Simulation summary

- Ca6CoNiMn2O12 [R32]: r²SCAN (remark: not the ground state) reflectance at 589 nm 18.33 %, refractive index at 589 nm 2.496, extinction coefficient at 589 nm 0.050, refractive index at 193 nm 1.968, extinction coefficient at 193 nm 0.909
- SrCdSbBr [R-3m], neutral interstitial H atom, 32-atom cell, from the pure elements: optB88-vdW (remark: doubtful: it includes the strain energy of another functional's geometry) defect formation energy 1.10 eV
- Hf2PSe2 [R-3m]: r2SCAN+D3(BJ) lattice constant a 3.695 Å, lattice constant c 27.66 Å, density 8.315 g/cm³, mean distance to the nearest neighbour 2.629 Å, mean spacing of the layers 9.220 Å
- Pb5SSe2Te2 [C2/m], (010) facet, 8.8 Å film: PET-MAD-S 1.6 (machine-learned potential) surface energy 0.26 J/m²
- dipotassium tetrafluorozincate [I4/mmm], neutral Zn vacancy, 35-atom cell: GGA-PBEsol net spin moment of the cell 2 μB, largest spin moment on one atom 0.144 μB
- Zr6C5 [C2/m], (110) surface, 14.2 Å film: mBEEF (remark: doubtful: it includes the strain energy of another functional's geometry) surface energy 2.32 J/m²
- Rb2CdSbH [P21/m], (010) surface, 9.4 Å film: HSE06 theoretical band gap 1.58 eV
- Y6Rh5Ga [Immm]: MACE-MPA-0 (machine-learned potential) energy of formation -0.80 eV per atom
- ScSe2 [C2/m], (001) facet, 10.4 Å film: HISS theoretical smallest direct gap 2.436 eV
- HfPd2Cu [I4/mmm], (100) facet, 9.8 Å film: r²SCAN density of states within about 0.2 eV of the Fermi level 0.679 states/eV per atom
- Ag3Au5Ga6 [Amm2]: r²SCAN volume 17.6 Å³ per atom
- Ru2CoAl3 [I4/mmm]: HSE12s density of states within about 0.4 eV of the Fermi level 0.346 states/eV per atom
- SrPd2In [R-3m]: r2SCAN+D3(BJ) density of states within about 0.4 eV of the Fermi level 0.452 states/eV per atom
- PdIn2 [I4/mcm], (100) surface, 6.5 Å film: HSE06 (remark: doubtful: it includes the strain energy of another functional's geometry) surface energy 0.88 J/m²
- TiTaMnIr [F-43m], (110) surface, 6.5 Å film: r²SCAN (remark: doubtful) net moment 0.36 μB per atom
- YWN3 [C2/m], (010) facet, 3.6 Å film: HSE06 surface energy 1.09 J/m²
- Te2Se, neutral Te vacancy (3-fold site) in a sheet, 48-atom cell: GGA-PBEsol (remark: doubtful) ionization potential 5.48 eV
- CuHg2GaTe3S [Cm]: r²SCAN volume 28.8 Å³ per atom
- HfTi2Sb, (001)-cut slab, about 8 Å thick (on the ordered crystal's own axes): r²SCAN density of states within about 0.2 eV of the Fermi level 1.199 states/eV per atom
- Sc3RuGa2Al3 [P31m], neutral Al vacancy, 27-atom cell, from the pure elements: r²SCAN defect formation energy 2.80 eV
- CaPtPdIn [F-43m], (110) surface, 4.7 Å film: r²SCAN mean distance to the nearest neighbour 2.760 Å, distance between the film's outermost nuclei 3.219 Å, shortest distance between two atoms 2.724 Å
- CdPbP2 [I-42d]: PET-MAD-S 1.6 (machine-learned potential) shear modulus (Hill average) 22.56 GPa, Young's modulus (Hill average) 59.71 GPa, elastic constant C11 74.02 GPa, elastic constant C12 47.46 GPa, elastic constant C13 47.46 GPa, elastic constant C33 74.83 GPa
- Sn3Ge2Si [I-4m2], (100) facet, 6.5 Å film, hydrogen-capped: r2SCAN+D3(BJ) electron affinity 3.35 eV
- MoPtNi4 [F-43m], neutral antisite Mo on the Ni sublattice, 24-atom cell, from the pure elements: GGA-PBEsol defect formation energy 0.85 eV
- MnRhAs [P63mc]: PET-OMat-S (machine-learned potential) volume 15.4 Å³ per atom [expt.: MnRhAs (P-62m): volume = 15.02 Å³/atom (diffraction)]
- YLuS3 [Cmcm], (110) surface, 10.7 Å film: r2SCAN+rVV10 surface energy 1.26 J/m²
- CaSb [P63/mmc], (10-10) facet, 4.1 Å film: HISS theoretical band gap 0.00 eV
- Ag2HgSiSe3Te [Cm], (010) facet, 4.2 Å film: r²SCAN electron affinity 3.98 eV
- La2CoRhO6 [R-3]: GGA-PBEsol density of states within about 0.2 eV of the Fermi level 0.680 states/eV per atom, spin polarisation near the Fermi level -76.72 %, largest spin moment on one atom 2.607 μB
- YSn3, (111)-cut slab, about 11 Å thick, with Ga for the outermost Sn: GGA-PBEsol (remark: doubtful) density of states within about 0.2 eV of the Fermi level 0.512 states/eV per atom
- B19 MoIr [Pmma]: SevenNet-0 (machine-learned potential) volume 15.0 Å³ per atom [expt.: volume = 14.64 Å³/atom (diffraction)]
- YNi2Cu4 [I4/mmm], (101) facet, 3.8 Å film: HSE06 theoretical band gap 0.00 eV